DFT results

Calculations on LaTlSe2 (P63/mmc) with r²SCAN+rVV10 yield a cell volume per atom of 31.8 A^3/atom.
Calculations on La2NiVO6 (P63/mmc) with r²SCAN+rVV10 yield a cell volume per atom of 12.3 A^3/atom.
With r²SCAN+rVV10, we obtain for KH2PO4 (I4cm) a cell volume per atom of 12.5 A^3/atom. When KH2PO4 (Fdd2) is measured, the volume is 11.85 Å³/atom (diffraction).
Calculations on Mg2BaP2 (P-3m1) with HSE yield a cell volume per atom of 25.0 A^3/atom.